DFT results

Compound, Space group, System, lab value, Method, Remark, Result
calcite-type VBO₃, -, "(0001) biaxial strain, ε = -1%", -, DFT-PBE, -, strain normal to the (0001) plane 1.059 %
WNbS₂Se₂, -, "2D form, uniaxial strain of +1% parallel to the shortest primitive vector", -, DFT-PBEsol, doubtful, work function 5.46 eV
Zr₂MgO₅, #63, -, -, SevenNet-0 (machine-learned potential), -, bulk modulus 137 GPa
V12AlSn3, Pmmm, -, -, DFT-PBE, -, largest spin moment on one atom 0.000 μB
NbBa₂ScO₆, #123, "under biaxial strain of +1.6% in the (001) plane, other dimensions fixed", -, MACE-MPA-0 (machine-learned potential), -, "energy relative to the unstrained cell 7.983 meV/atom; mean in-plane stress, positive in tension 5.258 GPa"
ordered CdS₀.₅Se₀.₅, #129, -, -, LDA (VWN), doubtful, density of states within about 0.2 eV of the Fermi level 0.144 states/eV per atom
Zn₂CdS₃, #156, "(0001) biaxial strain, ε = +1.2%", -, DFT (LDA), -, theoretical smallest direct gap 1.409 eV
ordered Sn₀.₂₅Si₀.₇₅, #156, -, -, PET-MAD-S 1.6 (machine-learned potential), -, bulk modulus 72 GPa
SiC, #186, -, "SiC (hexagonal, P63mc): density 3.21 g/cm³ (293 K)", DFT-PBEsol, -, lattice constant a 3.078 Å; lattice constant c 40.28 Å; density 3.223 g/cm³; mean distance to the nearest neighbour 1.885 Å
SnHf₂Sr₃O₉, #164, "(0001) biaxial strain, ε = +1.6%", -, HSE06@PBE, -, theoretical smallest direct gap 6.096 eV
La2YAlO6, P4/mmm, -, -, WC, -, mean electron effective mass 0.63 electron masses
GaInSeTe, #160, "(0001) biaxial strain, ε = -2.4%", -, PBE+D3(BJ), without LO-TO splitting, highest zone-center phonon frequency 259 cm⁻¹
RbI, #194, "at 1 GPa, starting from the P63/mmc structure", RbI (Fm-3m) at ambient pressure: volume 49.21 Å³/atom (diffraction), DFT-PBE, -, volume 48.2 Å³ per atom
MgCd2Hg3Se6, P3m1, +2% uniaxial strain along [1-100], -, DFT-PBEsol, -, "energy relative to the unstrained cell 1.288 meV/atom; uniaxial stress, positive in tension 0.819 GPa"
ZrGe₃O₈, #21, "(100) biaxial strain, ε = -2%", -, DFT-PBE, -, theoretical smallest direct gap 2.731 eV
Au₂LaSi₂, #139, "(001) biaxial strain, ε = -1.5%", -, PET-MAD-S 1.6 (machine-learned potential), -, "energy relative to the unstrained cell 4.844 meV/atom; mean in-plane stress, positive in tension -2.761 GPa"
NbLi₂AsO₆, #146, -, -, SevenNet-0 (machine-learned potential), -, elastic constant C44 9.26 GPa; Poisson's ratio (Hill average) 0.339; longitudinal speed of sound in a polycrystal 5.016 km/s; transverse speed of sound in a polycrystal 2.473 km/s; elastic Debye temperature 372.9 K
low cristobalite (SiO₂), -, -, -, DFT-r2SCAN, -, energy relative to the C2221 structure -1.83 meV/atom
SnIn₃Cu₂Au₂, #25, "(010) biaxial strain, ε = -2%", -, DFT-r2SCAN, doubtful, density of states within about 0.2 eV of the Fermi level 0.320 states/eV per atom; energy relative to the unstrained cell 3.700 meV/atom
ordered WSe₀.₅Te₁.₅, #156, -4.5% axial strain in the [1-100] direction, -, rev-vdW-DF2, -, mean transverse strain 0.908 %
Zn₃Cd₃TeS₂Se₃, #157, -, -, DFT-PBE, -, volume 26.3 Å³ per atom
TaBiO₄, #65, -, "TaBiO4 (P-1): band gap 2.77 eV (powder, UV-visible diffuse reflectance)", DFT-PBEsol, -, theoretical smallest direct gap 1.692 eV
PbNaAs, #129, -, -, RPBE, -, theoretical band gap 0.00 eV
Ge₂SiN₄, #9, "(001) biaxial strain, ε = -0.75%", -, DFT-PBEsol, -, longest distance from N to its first shell of neighbours 1.870 Å; strain normal to the (001) plane 0.460 %